Calculated properties

Formula	Space group	System	Theory	Remark	Formation enthalpy [eV per atom]	measured
InGa3Se3S	P3m1	-	optB86b-vdW	doubtful: it includes the strain energy of another functional's geometry	-0.56	-
GaAl5P6	Pm	-	DFT (PBEsol)	-	-0.54	-
lithium gold chloride LiAuCl2	Amm2	-	DFT (PBE)	doubtful: it includes the strain energy of another functional's geometry	-0.78	-
silver manganese vanadium fluoride Ag2MnV2F14	C2/m	-	PBE+U	-	-2.48	-
cadmium mercury iodide CdHg3I8	P-42m	-	PET-OMat-S+D3(BJ) (machine-learned potential)	-	-0.64	-
willemite-II Si3N4	I-43d	-	DFT (r2SCAN)	doubtful: it includes the strain energy of another functional's geometry	-1.12	Si3N4 (phase not stated): formation enthalpy = -787.8 kJ/mol (298.15 K)
platinum palladium nickel silicide PtPd2NiSi4	P4mm	-	MACE-MPA-0 (machine-learned potential)	-	-0.49	-
wurtzite aluminum arsenide	P63mc	-	MACE-MPA-0 (machine-learned potential)	-	-0.49	AlAs (F-43m): formation enthalpy = -116.32 kJ/mol (298.15 K)
mercury bismuth bromide Hg2BiBr	R3m	-	PET-MAD-S 1.6 (machine-learned potential)	-	-0.15	-
barium niobium titanium oxide Ba2NbTiO6	P4/mmm	-	DFT (PBEsol)	-	-3.11	-
scheelite-type HfSiO4	I41/a	-	DFT (PBEsol)	-	-3.19	HfSiO4 (I41/amd): formation enthalpy = -2050 kJ/mol, or -3.542 eV/atom (powder, 298 K, drop solution calorimetry)
ScP2S4I	P4/mmm	-	DFT (r2SCAN)	-	-0.50	-
LaBiAl2O6	P4/nbm	-	PBE+D3	doubtful: it includes the strain energy of another functional's geometry	-2.73	-
B4PAsSb2	Pm	-	PBEsol+D3(BJ)	doubtful: it includes the strain energy of another functional's geometry	0.13	-
KBaHfNbO6	F-43m	-	DFT (PBEsol)	-	-3.09	-
copper indium aluminum sulfide Cu2InAlS4	I-4	-	BLYP+D3	-	-0.97	-
yttrium scandium aluminum nitride Y3Sc2AlN6	P3m1	P3m1-ordered, unlike-pair fraction 21%	DFT (LDA)	doubtful: it includes the strain energy of another functional's geometry	-1.95	-
SnSiC2	P3m1	-	SevenNet-l3i5 (machine-learned potential)	-	0.40	-
barium tin hafnium oxide BaSnHf2O6	P4/mmm	-	MACE-MPA-0 (machine-learned potential)	-	-3.05	-
hafnium zirconium tin oxide Hf2ZrSnO8	R3m	-	MACE-MPA-0 (machine-learned potential)	-	-3.09	-
Ag-Cu-Sn compound AgCu2Sn	F-43m	-	DFT (PBE)	-	0.14	-
Pd-Au compound PdAu	Fd-3m	-	LAK	doubtful: it includes the strain energy of another functional's geometry	-0.04	-
β-InGaO3	-	-	SevenNet-0 (machine-learned potential)	-	-1.76	-
Hf3Nb3C2N4	C2/m	C2/m-ordered, unlike-pair fraction 33%	revTPSS	doubtful: it includes the strain energy of another functional's geometry	-1.33	-
CuAu-ordered AgInSe2	P-4m2	-	WC	-	-0.36	AgInSe2 (I-42d): formation enthalpy = -241.8 kJ/mol
CrZrCN	R3m	-	SevenNet-0 (machine-learned potential)	not the ground state	-0.68	-
Ni-Cu compound NiCu	Cmmm	-	MACE-MPA-0 (machine-learned potential)	-	0.07	-
rubidium lithium bismuth chloride Rb2LiBiCl6	P4/mmm	-	DFT (PBE)	-	-1.68	-
iridium niobium sulfide IrNbS	Pmn21	-	DFT (LDA)	-	-0.53	-
cadmium magnesium selenide Cd2MgSe3	I-4m2	-	DFT (PBEsol)	-	-0.78	-
Ga4TeSeS2	P3m1	-	SevenNet-0+D3(BJ) (machine-learned potential)	-	-0.54	-
TiTaN2	R-3m	-	DFT (LDA)	doubtful: it includes the strain energy of another functional's geometry	-1.76	-